Computed values

SnPb₂SSe₂ (Immm); PBE; volume: 28.7 Å³/atom
B2 RuTi; PBE; volume: 14.6 Å³/atom [lab value: volume 14.42 Å³/atom (diffraction)]